Calculated properties

FePd2Ni5 intermetallic (#139), (100) face, 3.6 Å thick
functional: EAM (force field)
surface energy: 1.7 J/m2

Cs2RbMnO4 (Imm2), (100) surface, 9.4 Å film
functional: GGA-PBEsol
surface energy: 0.3 J/m2

RuNi4 intermetallic (#87)
functional: GGA-PBEsol
elastic constant C33: 344.0 GPa
elastic constant C44: 166.2 GPa
Poisson's ratio (Hill average): 0.303
longitudinal speed of sound in a polycrystal: 6.375 km/s
transverse speed of sound in a polycrystal: 3.391 km/s
elastic Debye temperature: 508.1 K

ordered Cd0.2Hg0.8S0.2Se0.8 (#119), (100) face, 6.4 Å thick
functional: HISS
calculated band gap: 1.8 eV

Cu2ZnGeS2Se2 (Pmn21)
functional: HSE
calculated widest gap near the Fermi level: 1.505 eV
calculated gap between filled and empty levels: 1.505 eV
experiment: Cu2ZnGeS2Se2 (alloy, I-4): band gap 1.69 eV (film, external quantum efficiency edge)

PbSn4Se5 (lead tin selenide) (#12), (100) face, 6.1 Å thick
functional: DFT-LDA
remark: doubtful: the cells may differ in a second way, such as a distortion that only some of them made, so their differences needn't come from the stated change
electron affinity: 4.5 eV

Pd4P (I41/a), (110) surface, 5.4 Å film
functional: GGA-PBEsol
surface energy: 1.5 J/m2

MgTiRh4Zn2 (P4/mmm), Cd substituting for Zn (site 1 of 2), 1 in 8
functional: HSE
substitution energy: 1.2 eV

Ta6PtSn intermetallic (#200)
functional: LAK
density of states within about 0.4 eV of the Fermi level: 0.999 states/eV per atom

AgFeF4 (silver iron fluoride) (#63)
functional: DFT-LDA
remark: not the ground state
largest spin moment on one atom: 4.287 μB

ordered Fe2Ga0.5Al2.5 (#123), substitutional Zn impurity at the Ga site, 1/4 substitution
functional: GGA-PBEsol
lattice constant a: 2.904 Å
lattice constant c: 14.48 Å
mean distance from the doped site to its 14 nearest neighbours: 2.813 Å
change in volume per atom: -0.253 %

ScPt2Si2 (scandium platinum silicide) (#129), substitutional Ta impurity at the Sc site, 1/8 substitution
functional: PET-OMat-S (machine-learned potential)
substitution energy: 2.4 eV